Simulation summary

According to PET-OMat-S (machine-learned potential), NiCuAl2 [P4/mmm] has a modulus of rigidity (Hill average) of 55.60 GPa, a Young's modulus (Voigt–Reuss–Hill average) of 146.9 GPa, a C11 of 169.9 GPa, a C12 of 122.9 GPa, a C13 of 121.3 GPa and a C33 of 162.9 GPa.
At the GFN1-xTB (tight binding) level, ordered Si0.5Ge0.5 [Pmma] (biaxially strained by -1% in the (001) plane) shows an energy difference ΔE with respect to the unstrained lattice of 1.745 meV per atom and a half-trace of the in-plane stress tensor (compression negative) of -1.213 GPa.
At the PBEsol level, Rb2Ge2Br3I3 [Cm] shows a mean distance d_avg of the 12 nearest atoms from the Rb site of 4.039 Å.
At the PBEsol level, ordered Na0.5Li0.5MoO2 [C2/m] (biaxially strained by -1.6% in the (100) plane) shows a maximum first-shell bond length around oxygen of 2.375 Å and a strain perpendicular to the (100) plane of 0.970 %.
At the PBE level, Rb3BrI2 [P-3m1] (constrained to the K3BrI2 lattice) shows an average nearest-neighbour interatomic distance of 3.477 Å and a mean distance d_avg of the 6 nearest atoms from the Rb site of 3.505 Å.
At the PBE level, Fe5Co2 [Fmmm] (biaxially strained by +1.2% in the (001) plane) shows a magnetization M of 2.29 μ_B/atom.
At the LDA level, KMgSb [P4/nmm] (biaxially strained by -1.5% in the (110) plane) shows a calculated min. direct gap of 1.247 eV.
According to PBEsol, Y2GeSiO7 [Cm] (biaxially strained by +1% in the (001) plane) has an energy difference ΔE with respect to the unstrained lattice of 1.442 meV per atom and a half-trace of the in-plane stress tensor (compression negative) of 1.829 GPa.
According to HSE06, Ti2Nb3CrN6 [Cm] has a maximum atom-resolved spin moment of 2.643 μB.
At the r²SCAN+rVV10 level, ordered Cs0.5Rb0.5Au [Fm-3m] shows a Poisson's ratio (Voigt–Reuss–Hill average) of 0.283, a longitudinal acoustic velocity (polycrystalline average) of 2.012 km s⁻¹, a polycrystalline shear wave velocity of 1.106 km s⁻¹ and an elastic Debye temperature θD of 112.0 K.
According to PBE, ordered Si2.5Ge1.5C [I-4m2] (biaxially strained by +1% in the (001) plane) has a strain perpendicular to the (001) plane of -0.720 %.
At the PBEsol level, ordered In0.2Ga0.4Al0.4N [R3m] (remark: doubtful) shows a total (electronic + ionic) dielectric constant of 10.5.
At the PBE level, ordered HfSi0.5Ge0.5O4 [Pmmm] shows a directionally averaged hole effective mass (harmonic mean) of 2.279 mₑ.
At the PET-OMAD-S (machine-learned potential) level, Al3PAs2 [I-4m2] shows a modulus of rigidity (Hill average) of 37.45 GPa, a Young's modulus (Voigt–Reuss–Hill average) of 95.77 GPa, a C11 of 130.8 GPa, a C12 of 30.88 GPa, a C13 of 55.27 GPa and a C33 of 104.8 GPa.
According to PBEsol, FePd3Co3Al [P-4m2] has a density of electronic states g(E) within roughly 0.2 eV on either side of the Fermi level of 0.911 states/eV per atom, a spin polarisation near the Fermi level of -56.89 % and a maximum atom-resolved spin moment of 2.942 μB.
At the PET-OMAD-S (machine-learned potential) level, LaYS3 [P3m1] (+2.4% strain applied along the [0001] axis) shows a mean atomic volume of 24.5 Å3/atom.
According to mBJ, LiMnAsO4 [I-4] (+1.6% uniaxial strain along [001]) has a calculated bandgap of 3.66 eV.
At the PET-OMat-S (machine-learned potential) level, orthorhombic Ag3Sn (+2.25% strain applied along the [100] axis) shows a mean atomic volume of 19.5 Å3/atom. Measurements on unstrained Ag3Sn (Pmmn) find a volume of 18.49 Å³/atom (diffraction).
According to LDA, GaYSb2 [P3m1] (remark: doubtful: the gap is so narrow that the bands may be crossed or inverted) has a calculated min. direct gap of 0.214 eV.
At the PBE+U level, Bi2RuAlO6 [R-3] shows a density of electronic states g(E) within roughly 0.2 eV on either side of the Fermi level of 0.454 states/eV per atom, a spin polarisation near the Fermi level of -78.99 % and a maximum atom-resolved spin moment of 0.625 μB.
According to PBEsol0, Ba2LaTaO6 [C2/m] (+1% biaxial strain in the (001) plane) has a calculated min. direct gap of 5.875 eV.
According to r²SCAN, AuGaSe2 [P3m1] (on the lattice of AuScSe2) (remark: doubtful) has an average electron speed at the Fermi level of 3.857 10⁵ m/s.
At the PBE level, K2LiOs2O6 [R-3] shows a mean atomic volume of 14.2 Å3/atom.
According to LDA (VWN), L10 AuAg [P4/mmm] (+0.5% biaxial strain in the (100) plane) has a density of electronic states g(E) within roughly 0.2 eV on either side of the Fermi level of 0.249 states/eV per atom and an average electron speed at the Fermi level of 11.39 10⁵ m/s.